Within MACE-MPA-0 (machine-learned potential), monoclinic GaInO3 (space group C2/m, monoclinic) is found to have an enthalpy of formation of -1.89 eV atom⁻¹.
Within DFT (PBE), Pd2Ga (space group P-62m) (remark: doubtful: it includes the strain energy of another functional's geometry) is found to have an enthalpy of formation of -0.59 eV atom⁻¹. Experimentally, Pd2Ga (Pnma) has a formation enthalpy of -193 kJ/mol (give or take 0.021, by high-temperature direct synthesis calorimetry).
KIF4 (potassium tetrafluoroiodate) (space group I4/mcm, tetragonal) was studied in PBEsol+D3(BJ) (remark: doubtful: it includes the strain energy of another functional's geometry), where its enthalpy of formation equals -2.06 eV atom⁻¹.
Ag2NiSn (space group Pmm2, orthorhombic) was studied in SevenNet-0 (machine-learned potential), where its enthalpy of formation equals 0.04 eV atom⁻¹.